First-principles data

trigonal MoSeS (molybdenum sulfide selenide) (space group P-3m1) | HSE06 | computed min. direct gap 2.170 eV
Al4N3As (space group Pmm2), on the lattice of Ga4N3As | r²SCAN (remark: doubtful: the k-mesh, or the interpolation on it, may be too coarse) | average DOS within approximately ±0.2 eV of the Fermi level 0.101 states/eV per atom
orthorhombic Hf$_2$ZrGeO$_8$ (space group Amm2) | GW (G₀W₀@PBEsol) | computed min. direct gap 4.050 eV
monoclinic InAlO$_3$ (space group C2/m) | GGA-PBEsol | formation energy from the elements -2.2 eV/atom
double perovskite barium ferromolybdate | HSE06 | largest atomic spin magnetic moment 3.920 μB; vs experiment: ordered moment = 4.1 μB (for Fe, 10 K, neutron powder diffraction)
zinc-blende tin carbide | LDA (remark: doubtful: it includes the strain energy of another functional's geometry) | formation energy from the elements 0.8 eV/atom
NaLiC2 (space group Imm2) | GGA-PBE | average volume per atom 15 Å³/atom
cubic spinel cadmium indate | vdW-DF-C09 | computed min. direct gap 0.954 eV
wurtzite CdS (space group P63mc), +2.25% shear strain between [11-20] and [0001] | PBE+D3(BJ) | CBM effective mass 0.12 m_e; vs experiment: unstrained CdS (hexagonal, P63mc): electron mass = 0.21 m_e
cubic ordered Ba$_{0.875}$Ca$_{0.125}$PbO$_3$ (space group Pm-3m) | GGA-PBE | average volume per atom 16 Å³/atom
SnSeTe, ultrathin sheet | PET-OMAD-S (machine-learned potential) (remark: without LO-TO splitting) | highest Γ-point phonon frequency 216 cm^-1
triclinic ordered ZnS$_{0.5}$Se$_{0.25}$Te$_{0.25}$ (space group P1), P1 site ordering, fraction of unlike pairs = 50% | Stillinger-Weber (force field) | average volume per atom 23 Å³/atom